Simulation summary

rock-salt MgSe in Fm-3m, -1.5% uniaxial strain along [111] by OFR2 => energy relative to the unstrained cell 1.632 meV/atom, uniaxial stress, positive in tension -1.727 GPa
tetragonal Sc<sub>2</sub>ZnIn in No. 123, under +2.25% shear between [100] and [001] by GGA-PBEsol => lowest optical phonon at the zone centre (negative if imaginary) 112.1 cm⁻¹
orthorhombic Rb<sub>2</sub>PtSe<sub>2</sub> in No. 71 by HSE06 hybrid DFT (remark: without LO-TO splitting) => highest zone-center phonon frequency 220 cm-1
rhombohedral ordered Hg<sub>0.6</sub>Zn<sub>0.4</sub>Se<sub>0.4</sub>Te<sub>0.6</sub> in No. 160 by r2SCAN meta-GGA => lowest optical phonon at the zone centre (negative if imaginary) 15.12 cm⁻¹
NiCu3 in Pm-3m by HSE12s => volume 11.6 Å³/atom
AsOF in P21 by DFT-LDA (remark: doubtful: it relaxed to a cell whose proportions differ from the given one's by over 8%) => lowest optical phonon at the zone centre (negative if imaginary) 80.78 cm⁻¹
tetragonal Ag<sub>2</sub>CdI<sub>4</sub> in No. 111 by r2SCAN meta-GGA => volume 38.4 Å³/atom
Rb2PdF3Cl in Amm2 by PET-MAD-S 1.6 (machine-learned potential) => formation energy -2.21 eV/atom
tetragonal In<sub>8</sub>NP<sub>7</sub> in No. 115 by GFN1-xTB (tight binding) => shear modulus (Hill average) 25.60 GPa, Young's modulus (Hill average) 68.07 GPa, elastic constant C11 106.3 GPa, elastic constant C12 40.49 GPa, elastic constant C13 54.39 GPa, elastic constant C33 89.00 GPa
tetragonal MnZnSn in No. 129 by GGA-PBEsol (remark: not the ground state) => density of states within about 0.2 eV of the Fermi level 0.559 states/eV per atom, spin polarisation near the Fermi level -41.54 %, largest spin moment on one atom 2.343 μB
Ag2SnGeCl6 in R3 by GGA-PBEsol => volume 26.2 Å³/atom
monoclinic ordered V<sub>2</sub>In<sub>0.5</sub>Ga<sub>0.5</sub> in No. 12 by r2SCAN meta-GGA => mean distance from the V site to its 12 nearest neighbours 2.777 Å
BaB2GeO6 in R-3 by GGA-PBEsol => mean electron effective mass 1.32 m_e
rhombohedral SnS<sub>2</sub> in No. 166, under biaxial strain of +0.8% in the (0001) plane by N12-SX => theoretical smallest direct gap 2.530 eV; vs observed: unstrained SnS2 (CdI2 type (C6), P-3m1): smallest direct gap 2.88 eV (direct transition, optical absorption)
triclinic MgBi<sub>4</sub>O<sub>8</sub> in No. 2, (001)-plane biaxial strain: +2%, cell clamped out of plane by PET-OMAD-S+D3(BJ) (machine-learned potential) (remark: without LO-TO splitting) => highest zone-center phonon frequency 530 cm-1
orthorhombic Si<sub>2</sub>GeS<sub>6</sub> in No. 43 by rSCAN => mean electron effective mass 0.94 m_e
orthorhombic ordered Ga<sub>0.75</sub>Al<sub>0.25</sub>P<sub>0.25</sub>As<sub>0.75</sub> in No. 38, (001)-plane biaxial strain: +1.5%, cell clamped out of plane by GGA-PBEsol (remark: without LO-TO splitting) => highest zone-center phonon frequency 361 cm-1
CaMgIn in P4/nmm, at 1 GPa by HSE06 hybrid DFT => lowest optical phonon at the zone centre (negative if imaginary) 74.67 cm⁻¹
trigonal Cr<sub>2</sub>WRh<sub>9</sub> in No. 164 by PET-OMat-S (machine-learned potential) => bulk modulus 218 GPa
rhombohedral ordered Ga<sub>1.5</sub>Al<sub>0.5</sub>O<sub>3</sub> in No. 148 by r²SCAN+D3(BJ)-ATM => formation energy -2.37 eV/atom
orthorhombic HfSnO<sub>4</sub> in No. 65, P = 7.5 GPa by DFT-LDA => volume 11.6 Å³/atom
antiperovskite Sr3PbO in Pm-3m by SOGGA11 => volume 30.1 Å³/atom; vs observed: volume 27.32 Å³/atom (diffraction)
NaYRuH6 in F-43m by GGA-PBEsol => static dielectric constant 12.1
HfNb2C2 in Immm by r²SCAN+SOC => theoretical band gap 0.00 eV